Simulation summary

formula, space group, system, theory, remark, result, expt.
hexagonal ScBN₂, "P6̄m2, no. 187", -, rev-vdW-DF2, -, volume per atom 15.2 A^3/atom, -
tetragonal TaMoC₂, "P4/mmm, no. 123", +1% [110] uniaxial strain, PET-MAD-S 1.6 (machine-learned potential), -, volume per atom 10.8 A^3/atom, -
hexagonal TaSiC₂, "P6₃mc, no. 186", -, PET-MAD-S 1.6 (machine-learned potential), -, E_f -0.05 eV/atom, -
zinc-blende MnN, F-43m, +2% biaxial strain in the (110) plane, PBEsol, -, lowest zone-centre optic mode frequency (negative when imaginary) 488.8 1/cm, -
Pb3Si5, Pmm2, -, r2SCAN+rVV10, -, volume per atom 26.5 A^3/atom, -
MnFeP₂Te₆, -, sheet, r²SCAN, -, ionization potential (IP) 4.74 eV, -
trigonal MnFeTe₂, "P3̄m1, no. 164", -, PET-OMat-S (machine-learned potential), -, volume per atom 19.4 A^3/atom, -
TiO, P-62m, -, MACE-MPA-0 (machine-learned potential), -, E_f -2.52 eV/atom, "TiO (cubic, Fm-3m): formation enthalpy -519.7 kJ/mol (298 K)"
orthorhombic NbPF, "Cmmm, no. 65", -, PW91, -, density of states N(E) averaged over approximately E_F ± 0.2 eV 0.464 states/eV per atom, -
orthorhombic V₄Si₃Ge, "Pmmm, no. 47", -, TPSS, -, density of states N(E) averaged over approximately E_F ± 0.2 eV 0.710 states/eV per atom, -
rhombohedral In₃Al₄As₃Sb₄, "R3m, no. 160", -, PET-OMAD-S (machine-learned potential), -, volume per atom 28.6 A^3/atom, -
tetragonal K₂PdCl₄, "I4/mmm, no. 139", -, MACE-MPA-0 (machine-learned potential), -, volume per atom 28.1 A^3/atom, K2PdCl4 (P4/mmm): volume 28.77 Å³/atom (diffraction)
monoclinic FePS₃, "C2/m, no. 12", (001)-plane biaxial strain: +1.2%, rev-vdW-DF2, not the ground state, "max. atomic spin moment m_s 3.131 μ_B; ΔE vs. the undeformed cell 2.379 meV/atom; average in-plane normal stress (+ tensile, − compressive) 1.801 GPa", "unstrained FePS3 (monoclinic layered, C2/m): ordered moment 4.52 μB (single crystal, for Fe, 2 K, single-crystal neutron diffraction)"
TiPd4Te6Se4, P3m1, -, rev-vdW-DF2, -, E_f -0.37 eV/atom, -
NbMoS2Se2, P3m1, on the lattice of TiMoS2Se2, PBE+D3(BJ), -, mean nearest-neighbour distance 2.474 Å; ⟨d⟩ from the Nb site to its 6 NNs 2.513 Å, -
ZnSe, -, (001)-plane biaxial strain: +1.5%, PW91, -, computed direct band gap 1.207 eV, "unstrained ZnSe (F-43m): band gap 2.67 eV (300 K, direct)"
cubic Ti₃AlB, "Pm3̄m, no. 221", -3.6% [110] uniaxial strain, PBE, -, mass density 3.950 g/cm³; mean nearest-neighbour distance 2.277 Å; shortest bond length from Ti to its first coordination sphere 2.111 Å; maximum first-shell bond length around titanium 2.141 Å; ⟨ε_⊥⟩ 0.830 %, -
cubic Mn, "Im3̄m, no. 229", at 9 GPa, SCAN, -, density of states N(E) averaged over approximately E_F ± 0.2 eV 1.597 states/eV per atom; average v_F 3.133 10⁵ m/s; spin polarization near the Fermi level 54.17 %; max. atomic spin moment m_s 0.835 μ_B, "Mn (α) at ambient pressure: ordered moment 1.9 μB (for Mn, site I)"
PbSiO3, Pm-3m, -0.8% biaxial strain in the (111) plane, GLLB-SC, -, direction-averaged hole mass m_h (harmonic mean) 0.589 mₑ, -
InScO3, R-3c, -, MACE-MPA-0+D3(BJ) (machine-learned potential), -, E_f -2.65 eV/atom, -
tetragonal LaPbAlNbO₆, "P4/nmm, no. 129", -, PBE, -, E_f -2.55 eV/atom, -
monoclinic Ta₂NbMoC₄, "Cm, no. 8", +2.4% biaxial (001) strain at constant perpendicular cell length, PBE, -, mean nearest-neighbour distance 2.215 Å; shortest bond length from C to its first coordination sphere 2.197 Å; maximum first-shell bond length around carbon 2.344 Å, -
PtMoCSn, P3m1, at 12 GPa, PBE, -, volume per atom 15.7 A^3/atom, -
rhombohedral NbReS₂Se₂, "R3m, no. 160", (0001)-plane biaxial strain: +1%, PBE+D3(BJ), -, "ΔE vs. the undeformed cell 2.330 meV/atom; average in-plane normal stress (+ tensile, − compressive) 1.971 GPa", -
In5PAs4, I-4, -, SevenNet-0 (machine-learned potential), without LO-TO splitting, top zone-centre optical mode 282 1/cm, -
tetragonal RbCo₂As₂, "I4/mmm, no. 139", -, PBEsol, -, computed energy band gap 0.00 eV, -
cubic K₂ReI₆, "Fm3̄m, no. 225", -, r²SCAN, -, max. atomic spin moment m_s 2.532 μ_B, -
cubic MgTe, "Fm3̄m, no. 225", -, PBEsol, -, VRH Poisson's ratio 0.229; polycrystalline P-wave velocity 4.397 km/s; v_t (polycrystal) 2.606 km/s; Debye temperature (elastic) 291.2 K, -
Co3Ni3PdZn, P4mm, -, PBEsol, -, total magnetic moment per atom 0.88 μB/atom, -
NiAs-type BiPt, -, -, PBE, -, computed energy band gap 0.00 eV, "band gap 0 eV (B8_1, a metal, no gap)"
monoclinic SnCO₄, "Cc, no. 9", (001)-plane biaxial strain: -1%, PBEsol, -, volume per atom 11.7 A^3/atom, -
LiZn13, Fm-3c, -, SevenNet-l3i5 (machine-learned potential), -, volume per atom 16.3 A^3/atom, -